{"compound": "inverse Heusler Fe2CoSi", "space_group": "#216", "system": "biaxial ε∥ = +0.75%, (001) plane", "method": "r2SCAN", "net moment [μB/atom]": 1.33, "expt.": "unstrained Fe2CoSi (F-43m): saturation moment per atom = 1.22 μB (polycrystal, 5 K, SQUID magnetometry at 5 T)"}